cubic holmium digallide (space group Fd-3m) by r²SCAN (remark: doubtful: the cells may be in different spin or electronic states, so their differences needn't come from the stated change) → formation energy from the elements -0.60 eV/atom
α-Bi<sub>2</sub>SeO<sub>5</sub> (space group Aem2), strained +3.6% in shear between [001] and [100] by rVV10 → average electron effective mass 0.64 m₀
monoclinic Pb<sub>3</sub>Be<sub>3</sub>S<sub>2</sub>Se<sub>4</sub> (space group Cm), uniaxially strained by -1.5% along [010] by PBEsol → median energy of optical excitations 4.097 eV, energy relative to the unstrained structure 1.138 meV/atom, uniaxial stress σ (positive in tension) -0.987 GPa
rhombohedral YAgSe<sub>2</sub> (space group R-3m) by rVV10 → bulk modulus K 60 GPa
trigonal ordered W<sub>0.5</sub>Mo<sub>0.5</sub>S<sub>0.5</sub>SeTe<sub>0.5</sub> (space group P3m1) by r2SCAN+D3(BJ) → unit cell dimension a 3.321 Å, cell length c 26.30 Å, density ρ 7.897 g/cc, average distance from each atom to its closest neighbor 2.549 Å, shortest bond length from Se to its first coordination sphere 2.530 Å, maximum distance from Se to its first-shell neighbors 2.535 Å
Zr2PdS6 (space group P-1) by LDA (remark: doubtful) → average electron effective mass 0.40 m₀
Hf5ZrS3 (space group R3) by MS-B86bl → electronic DOS in a window of about ±0.2 eV centered on the Fermi energy 0.278 states/eV per atom
Sr4Sn3O10 (space group I4/mmm), +2.4% biaxial strain in the (100) plane by r²SCAN → volume per atom 14.6 Å3/atom
orthorhombic Pd<sub>4</sub>Cu<sub>3</sub>Ag<sub>2</sub> (space group Immm) by PET-MAD-S 1.6 (machine-learned potential) → lowest ω<sub>opt</sub>(Γ) (< 0 if imaginary) 95.90 1/cm
TiNi3 (space group I4/mmm) by PBEsol → electronic DOS in a window of about ±0.2 eV centered on the Fermi energy 0.789 states/eV per atom, average band velocity magnitude at E<sub>F</sub> 2.185 10⁵ m/s, relative energy E<sub>rel</sub> (reference: P63/mmc structure) 64.68 meV/atom
rhombohedral Ni<sub>5</sub>CuIn<sub>2</sub> (space group R-3m) by HSE06 (remark: doubtful: it includes the strain energy of another functional's geometry) → formation energy from the elements -0.04 eV/atom
tetragonal FeCo<sub>5</sub>Al<sub>4</sub> (space group P4/mmm) by r²SCAN → formation energy from the elements -0.50 eV/atom
monoclinic ordered Cd<sub>0.5</sub>Mg<sub>0.375</sub>Zn<sub>0.125</sub>S<sub>0.25</sub>Te<sub>0.75</sub> (space group Cm) by r2SCAN50 → computed lowest direct bandgap 3.953 eV
tetragonal MoPd<sub>4</sub> (space group I4/mmm) by HSE06 → electronic DOS in a window of about ±0.2 eV centered on the Fermi energy 0.623 states/eV per atom
hexagonal SrNbB<sub>4</sub> (space group P6/mmm) by r²SCAN → lowest ω<sub>opt</sub>(Γ) (< 0 if imaginary) 148.5 1/cm
cubic CrPd<sub>12</sub> (space group Im-3) by optB86b-vdW (remark: not the ground state) → net magnetization 0.08 μ_B/atom
orthorhombic ordered Cu<sub>2</sub>HgSn<sub>0.5</sub>Ge<sub>0.5</sub>O<sub>4</sub> (space group Amm2) by WC → electronic DOS in a window of about ±0.4 eV centered on the Fermi energy 0.419 states/eV per atom
tetragonal Ag<sub>2</sub>AuAl (space group P4/mmm) by HSE06 → formation energy from the elements -0.06 eV/atom
tetragonal TaHf<sub>7</sub> (space group I4/mmm) by r²SCAN (remark: doubtful: the cells may differ in a second way, such as a distortion that only some of them made, so their differences needn't come from the stated change) → formation energy from the elements 0.18 eV/atom
triclinic C<sub>20</sub>H<sub>10</sub>N<sub>2</sub> (space group P-1), pressurized to 2 GPa by r2SCAN+D3(BJ) → unit cell dimension a 3.593 Å, cell length b 12.21 Å, cell length c 13.08 Å, density ρ 1.617 g/cc, average distance from each atom to its closest neighbor 1.169 Å, shortest bond length from C to its first coordination sphere 1.078 Å [observed: C20H10N2 (P-1): a = 3.79, b = 12.861, c = 13.503 Å (100 K, X-ray diffraction, on the paper's own axes)]
tetragonal zinc tin antimonide (space group I-42d), uniaxial [100] strain of +3%, laterally clamped by HISS → computed lowest direct bandgap 0.665 eV, energy relative to the unstrained structure 6.738 meV/atom, uniaxial stress σ (positive in tension) 2.279 GPa [observed: unstrained ZnSnSb2 (chalcopyrite, I-42d): band gap = 0.4 eV (298 K)]
monoclinic ordered In<sub>0.5</sub>Al<sub>0.5</sub>P<sub>0.75</sub>Sb<sub>0.25</sub> (space group Cm) by GAM (remark: doubtful) → harmonic mean of the directional hole effective masses 0.225 m₀
orthorhombic NaBa<sub>2</sub>Sr<sub>2</sub>B<sub>3</sub>N<sub>6</sub> (space group Fmmm), lattice fixed to that of NaSr<sub>2</sub>Pb<sub>2</sub>B<sub>3</sub>N<sub>6</sub> by AM05 → harmonic mean of the directional hole effective masses 0.722 m₀
tetragonal TaRuCo<sub>2</sub> (space group P4/mmm), uniaxially strained by -1.2% along [100] by PBEsol (remark: without LO-TO splitting) → highest Γ-point phonon frequency 245 1/cm